Within rVV10, HfZr$_3$SeTe$_7$ (No. 6) is found to have a ΔH$_f$ of -0.88 eV per atom.

Within PBEsol, Fr5HBr4 (I4/m) is found to have a calculated band-gap energy of 2.58 eV.

ZrGe$_5$O$_3$ (No. 157) was studied in SevenNet-0 (machine-learned potential) (remark: doubtful: it relaxed to a cell whose proportions differ from the given one's by over 8%; without LO-TO splitting), where its maximum zone-center phonon frequency (no LO-TO splitting) equals 527 1/cm.

SrAgSn (No. 194) (fixed BaAgSn cell) was studied in PBEsol, where its nearest-neighbor distance averaged over all atoms equals 3.040 Å and its avg. NN distance at the Sr site (12 neighbors) equals 3.652 Å.

Within LDA, chromium silicon telluride (No. 148) is found to have a maximum local spin moment of 2.841 Bohr magnetons. In experiments on it, the ordered moment is 2.86 μB (layered rhombohedral, single crystal, for Cr, 2 K, dc magnetization).

CaSnS$_2$ (No. 123) (-3% biaxial strain parallel to (001)) was studied in BEEF-vdW, where its strain energy equals 20.63 meV/atom and its mean biaxial stress (tension positive) equals -4.713 GPa.

Hg$_3$Al$_3$S$_3$IBr$_2$ (No. 157) was studied in r2SCAN, where its CBM effective mass equals 0.28 mₑ.

Within DD-RSH-CAM, TaIrGe (F-43m) (on the lattice of TaIrSi) is found to have a calculated direct gap E$_g$,dir of 2.118 eV.

Within Stillinger-Weber (force field), ZnHg$_4$Se$_2$Te$_3$ (No. 119) is found to have a C$_{44}$ of 19.61 GPa, a polycrystalline Poisson's ratio ν (Hill average) of 0.343, a longitudinal sound speed in the polycrystalline material of 3.003 km s⁻¹, a S-wave velocity of the polycrystalline material of 1.468 km s⁻¹ and a Θ$_D$ (elastic) of 157.5 K.

Ba3Ca (Fm-3m) was studied in rMS-RPBEl, where its density of electronic states g(E) within roughly 0.2 eV on either side of the Fermi level equals 1.660 states/eV per atom.

niobium diselenide (No. 166) was studied in rVV10, where its crystal density equals 5.996 g/cm³, its nearest-neighbor distance averaged over all atoms equals 2.640 Å, its a equals 3.512 Å, its unit cell dimension c equals 19.51 Å and its avg. NN distance at the Nb site (6 neighbors) equals 2.640 Å. When NbSe2 (hexagonal, P63/mmc) is measured, the density is 6.3 g/cm³ (298 K).

CuAg2Al (I4/mmm) was studied in HSE06 (remark: doubtful: it relaxed to a cell whose proportions differ from the given one's by over 8%), where its calculated band-gap energy equals 0.00 eV.

Rb2ScInI2Br4 (P-1) was studied in PET-OMAD-S (machine-learned potential), where its incompressibility equals 13 GPa.

Within TPSSh, GaAlAsSb (No. 156) (at 6 gigapascals) is found to have a calculated band-gap energy of 1.04 eV.

Within r2SCAN, TaWGe$_2$Si$_2$ (No. 65) is found to have a bulk resistivity at room temperature of 13.5 μΩ-cm.

HfPtSi (No. 62) was studied in PET-OMAD-S (machine-learned potential), where its cell volume per atom equals 15.8 Å^3/atom. Experiment gives it a volume of 15.91 Å³/atom (diffraction).

WMoSSe$_3$ (No. 156) was studied in GFN1-xTB (tight binding) (remark: doubtful: it relaxed to a cell whose proportions differ from the given one's by over 8%; without LO-TO splitting), where its maximum zone-center phonon frequency (no LO-TO splitting) equals 370 1/cm.

Within r2SCAN, Sc$_2$AlGaN$_4$ (No. 12) (+2.4% biaxial strain in (001), no Poisson relaxation) is found to have a total (electronic + ionic) dielectric constant of 48.8.

Within HSE06, InAu2Sb (Pm) (+1.5% uniaxial strain along [010], other dimensions held) (remark: doubtful: it relaxed to a cell whose proportions differ from the given one's by over 8%) is found to have a calculated band-gap energy of 0.00 eV.

CaMg$_2$Pt$_3$ (No. 123) was studied in r2SCAN (remark: without LO-TO splitting), where its maximum zone-center phonon frequency (no LO-TO splitting) equals 321 1/cm.

ordered Sr$_{0.5}$Ca$_{0.5}$O$_2$ (No. 5) was studied in HSE06, where its calculated direct gap E$_g$,dir equals 5.628 eV.

Ti$_2$MoZn$_3$ (No. 123) was studied in r2SCAN, where its crystal density equals 7.231 g/cm³, its nearest-neighbor distance averaged over all atoms equals 2.709 Å, its a equals 2.709 Å, its unit cell dimension c equals 12.14 Å and its avg. NN distance at the Mo site (12 neighbors) equals 2.758 Å.

Within LDA, InGaAl2Sb2As2 (Cm) is found to have a ΔH$_f$ of -0.23 eV per atom.

Within r2SCAN, Zr$_2$AlC (No. 194) (fixed Ta$_2$AlC cell) is found to have a bulk resistivity at room temperature of 29.0 μΩ-cm.